Computed values

Crystal; Symmetry; Case; Functional; Remark; Maximum zone-center phonon frequency (no LO-TO splitting) [cm⁻¹]; experiment
Cd3Zn2Al; Cmmm; -; PBEsol; without LO-TO splitting; 192; -
cubic titanium trialuminide; -; -; PET-MAD-S 1.6 (machine-learned potential); without LO-TO splitting; 361; -
HfS2; I4/m; -; PBEsol; without LO-TO splitting; 394; HfS2 (1T, P-3m1): highest zone-centre phonon 337.4 cm⁻¹ (single crystal, 300 K, Raman scattering)
TaGeP; P4/nmm, No. 129; -; HSE06; without LO-TO splitting; 372; -
InBiO₄; Cmmm, No. 65; (001) plane strained biaxially by +0.75%; SevenNet-l3i5 (machine-learned potential); without LO-TO splitting; 592; -
MgTiGa₂; P4/mmm, No. 123; -; AM05; without LO-TO splitting; 330; -
CoAlSi; P21/m; at 6 GPa; PBEsol; without LO-TO splitting; 486; -
ScIn₃S₆; R3, No. 146; -; PBEsol; without LO-TO splitting; 333; -
PdZr₂; I4/mcm, No. 140; -; PBEsol; without LO-TO splitting; 243; -
BaSbBiO₆; P312, No. 149; -; PET-MAD-S 1.6+D3(BJ) (machine-learned potential); without LO-TO splitting; 632; -
YNbSn; P4/nmm, No. 129; -; PET-MAD-S 1.6 (machine-learned potential); without LO-TO splitting; 193; -
CaTi₂Ga₄; I4/mmm, No. 139; -; PET-OMAD-S (machine-learned potential); without LO-TO splitting; 276; -
ScBiS₂; C2/c, No. 15; ε_[010] = -0.8%, uniaxial; PBEsol; without LO-TO splitting; 361; -
yttrium orthovanadate; P4/nbm, No. 125; -; r2SCAN; without LO-TO splitting; 818; YVO4 (I41/amd): highest zone-centre phonon 891 cm⁻¹ (powder, FT-Raman)
CdGeTeO₆; P312, No. 149; -; BEEF-vdW; without LO-TO splitting; 665; -
LiVCoAl; F-43m; -2.4% biaxial strain in the (001) plane; vdW-DF-cx; without LO-TO splitting; 520; -